First-principles data

yttrium indium sulfide (Y₂InS) (R-3m, no. 166), using the Sc₂InS cell parameters; r2SCAN+rVV10; calculated band gap 0.00 eV
fcc calcium (Fm-3m, no. 225), uniaxial strain ∥ [111]: -1.5%; hybrid DFT (HSE06); calculated band gap 0.00 eV; vs measured: unstrained Ca (Fm-3m): band gap 0 eV (a metal, no gap)
Al2PAs (P3m1), +2.4% biaxial strain in the (0001) plane; hybrid DFT (HSE06); calculated band gap 2.33 eV
intermetallic BaPd₂Au (R-3m, no. 166); WC; calculated band gap 0.00 eV
Rb3K3TeS2Se3 (R3); DD-RSH-CAM+SOC; calculated band gap 2.78 eV
Zn2BrCl3 (Fmm2); rVV10; calculated band gap 3.04 eV
tantalum palladium silicide (Ta₂PdSi₂) (Immm, no. 71); rSCAN; calculated band gap 0.00 eV
ordered Zr₀.₂₅Ti₀.₇₅S₂ (R-3m, no. 166); hybrid DFT (HSE06); calculated band gap 0.42 eV
intermetallic ZnIr₂Sn₂ (C2/m, no. 12); r2SCAN+SOC; calculated band gap 0.00 eV
intermetallic Sr₂Au (Cmce, no. 64), using the Ba₂Au cell parameters; hybrid DFT (HSE06); calculated band gap 0.00 eV
intermetallic Hf₂MoPd (Cmmm, no. 65); hybrid DFT (HSE06); calculated band gap 0.00 eV
LaYO₂Se (I4mm, no. 107); TM; calculated band gap 2.49 eV
TlK₄CuO₂S (P4/mmm, no. 123); GW (G₀W₀@PBEsol); calculated band gap 2.30 eV
Mg₂ZnC₃N₆ (C2/m, no. 12), at p = 8 GPa; HSEsol; calculated band gap 4.36 eV
intermetallic ZrZnGa₂ (P4/mmm, no. 123); BEEF-vdW; calculated band gap 0.00 eV
LiLaTe2 (R-3m); DFT (r2SCAN); calculated band gap 1.51 eV
strontium ruthenium aluminum oxide (Sr₂RuAlO₆) (Fm-3m, no. 225), under biaxial strain of +0.5% in the (001) plane; DFT (PBEsol) (remark: not the ground state); calculated band gap 0.00 eV
zinc platinum phosphide (ZnPt₅P) (P4/mmm, no. 123); DFT (PBEsol); calculated band gap 0.00 eV
Ti2S (P63/mmc), on the lattice of Zr2S; DFT (PBEsol); calculated band gap 0.00 eV; vs measured: unstrained Ti2S (Pnnm): band gap 0 eV (metallic, no gap)
MoSi2-type Ti₂Pd, biaxially strained by -4.5% in the (100) plane, cell otherwise fixed; hybrid DFT (HSE06); calculated band gap 0.00 eV
potassium gallium bromide (KGaBr₃) (C2/m, no. 12), using the RbGaBr₃ cell parameters; DD-r2SCANH; calculated band gap 5.82 eV
strontium calcium oxide (Sr₅CaO₆) (C2/m, no. 12); PBEsol0; calculated band gap 5.46 eV
ordered ZrTiAs₀.₅Sb₀.₅ (I4mm, no. 107); HSE12s; calculated band gap 0.00 eV
titanium vanadium ruthenium nitride (TiVRu₂N₂) (Imm2, no. 44); hybrid DFT (HSE06); calculated band gap 0.00 eV
intermetallic Ca₂AgCd (Fm-3m, no. 225), using the Ca₂AgIn cell parameters; DFT (r2SCAN); calculated band gap 0.00 eV
ordered Mg₀.₅Cd₀.₅O (R3m, no. 160); DFT (r2SCAN); calculated band gap 1.22 eV
ordered Ga₀.₆Al₀.₄P (R3m, no. 160); DD-r2SCANH; calculated band gap 2.43 eV
PtS₂ (platinum disulfide) (R-3m, no. 166), biaxially strained by -3.6% in the (0001) plane, cell otherwise fixed; GW (G₀W₀@PBE); calculated band gap 0.93 eV; vs measured: unstrained PtS2 (P-3m1): band gap 0.95 eV
zirconium titanium lead nitride (ZrTiPbN₂) (Cmcm, no. 63); DFT (PBEsol); calculated band gap 0.00 eV
CoGe2 (Cmce), +3.6% shear strain between [001] and [100]; AM05; calculated band gap 0.00 eV; vs measured: unstrained CoGe2 (phase not stated): band gap 0 eV (metallic, no gap)
ordered ScTe₀.₅S₀.₅ (P6₃/mmc, no. 194), biaxially strained by -3.6% in the (0001) plane, cell otherwise fixed; hybrid DFT (HSE06); calculated band gap 0.00 eV
Ti2Se3 (R-3c), +0.5% biaxial strain in the (0001) plane; hybrid DFT (HSE06) (remark: doubtful); calculated band gap 0.92 eV